Computed values

* Nb2W3MoC6 (Pmm2), neutral C vacancy (site 3 of 6), 48-atom cell: PBEsol density of states within about 0.4 eV of the Fermi level 0.430 states/eV per atom
* Ag14SnGe (Amm2), neutral Ag vacancy (site 3 of 7), 32-atom cell: r2SCAN density of states within about 0.4 eV of the Fermi level 0.278 states/eV per atom
* TaHf2S4Se2 (P-3m1), arsenic replacing sulfur (As_{S}) (site 2 of 2), 1 in 16: rVV10 density of states within about 0.4 eV of the Fermi level 0.293 states/eV per atom
* SnCu2Cl6 (R-3), 2D sheet, 1 layer: r2SCAN+rVV10 ionization potential 6.0 eV
* Al6Ge5 (R-3c): HSE06 computed widest gap near the Fermi level 0.846 eV, computed gap between filled and empty levels 0.846 eV
* PtCo3Rh, (11-20) thin film, about 8 Å thick: HSE06 work function 4.4 eV
* TiTe2 (P63mc), sheet, 3 layers: vdW-DF-cx work function 5.1 eV [experimental value: TiTe2 (1T-CdI2 type, P-3m1): work function 5.5 eV ((001) face, very-low-energy electron diffraction)]
* GaRbP (C2/m): r2SCAN+D4 computed widest gap near the Fermi level 0.802 eV, computed gap between filled and empty levels 0.802 eV
* AuScY2 (Imm2), (1 0 0) face, 10.7 Å film: r2SCAN mean distance to the nearest neighbour 2.873 Å, distance between the film's outermost nuclei 9.029 Å, shortest distance between two atoms 2.653 Å
* beta-bismuth niobate, platinum replacing niobium (Pt_{Nb}) (site 1 of 2), 1 in 4: BEEF-vdW (remark: doubtful: it includes the strain energy of another functional's geometry) substitution energy 9.0 eV
* Ac2S2Te (P-3m1), (10-11) face, 11.1 Å film: PET-OMat-S (machine-learned potential) surface energy 0.7 J/m²
* Pt4SrP6 (C2/c), silicon replacing phosphorus (Si_{P}) (site 3 of 3), 1 in 24: PET-MAD-S 1.6 (machine-learned potential) substitution energy 0.7 eV
* Cr2MnO8, 2D sheet: SCAN+rVV10 ionization potential 9.1 eV
* Co2Zr3Mg (P4/mmm), (1 0 1) face, 11.8 Å film: r2SCAN density of states within about 0.2 eV of the Fermi level 0.700 states/eV per atom, spin polarisation near the Fermi level 26.02 %, largest spin moment on one atom 1.289 μB
* Mn3NaO6 (C2/m), (0 1 0) face, 8.4 Å film: HSE06 computed band gap 2.7 eV
* Cu2USr2S5 (C2/m), neutral strontium vacancy (V_{Sr}), 30-atom cell, from the pure elements: SevenNet-l3i5 (machine-learned potential) formation energy 3.4 eV